AM05 predicts that trippkeite copper(II) metaarsenite has a single-crystal elastic constant C33 of 123 GPa, a single-crystal elastic constant C44 of 6.2 GPa and a single-crystal elastic constant C66 of 8.1 GPa. As measured, CsDyZnTe3 (Cmcm) has a volume of 35.46 Å³/atom (153 K, diffraction). vdW-DF3-opt2 gives CsDyZnTe3 (space group Cmcm) an average volume per atom of 35 Å3/atom. r2SCAN+rVV10 gives orthorhombic bismuth sulfide (remark: the highest polar mode's) a Γ-point TO mode frequency of 305 cm-1. As measured, BaY2CuO5 (Pnma) has an ordered moment of 0.55 μB (orthorhombic Pnma, for Cu, neutron diffraction). r2SCANh gives green phase Y211 a μ_spin(Cu) of 0.68 Bohr magnetons. RPBE gives BiTaO4 (space group Pnna) (remark: of the electrons alone, at long wavelengths) a refractive index of 2.36 and a birefringence of 0.0599. In the lab, Ca4PrO(BO3)3 (Cm) shows a volume of 13.05 Å³/atom (296 K, diffraction). r2SCAN0 predicts that monoclinic Ca4PrO(BO3)3 (praseodymium calcium oxyborate) (space group Cm) has an average volume per atom of 13 Å3/atom. Measurements on CdTe (F-43m) find a bulk modulus of 42.4 GPa (cubic, 298 K). rVV10 gives CdTe (cadmium telluride) a bulk elastic modulus of 37 GPa. revTPSS gives orthorhombic Fe4O5 (space group Cmcm) a net magnetic moment μ of 0.5 μ_B/atom. r2SCANh gives o-lithium borohydride a calculated E_g^dir of 8.34 eV. Measurements on CaWO4 (I41/a) find a formation enthalpy of -1645 kJ/mol (298 K, Barin's thermochemical tables). rVV10 gives scheelite calcium tungstate a formation energy from the elements of -2.9 eV per atom. PBE+U gives scacchite (manganese(II) chloride) (space group R-3m) a net magnetic moment μ of 1.7 μ_B/atom. Experimentally, MnNb2O6 (Pbcn) has a volume of 11.73 Å³/atom (diffraction). PBE0 predicts that MnNb2O6 (space group Pbcn) has an average volume per atom of 12 Å3/atom. Experiment gives Ba5(BO3)3F (Pnma) an optical gap of 5.3 eV (orthorhombic, Sr5(BO3)3F type, single crystal, 300 K, optical absorption). DD-r2SCANH with spin-orbit coupling gives Ba5(BO3)3F (space group Pnma) (on the r2SCAN structure) a calculated E_g^dir of 7.37 eV. Experiment gives NiAl (Pm-3m) a formation enthalpy of -120 kJ/mol (B2). LDA predicts that B2 nickel monoaluminide has a formation energy from the elements of -0.7 eV per atom. Experiment gives In2O3 (Ia-3) a refractive index of 1.958. r2SCAN with independent particles and HSE06's gap, at long wavelengths predicts that bixbyite indium oxide (using the r²SCAN-relaxed structure) has a refractive index of 1.99 and a birefringence of 0.000. HSE06+D3 gives orthorhombic CuSe3Br (space group Pmna) an effective isotropic shear modulus μ of 17.2 GPa, a tensile modulus (isotropic) of 43.0 GPa, a polycrystalline Poisson's ratio ν of 0.251, a single-crystal elastic constant C11 of 78.9 GPa, a single-crystal elastic constant C12 of 14.8 GPa and a single-crystal elastic constant C13 of 26.0 GPa.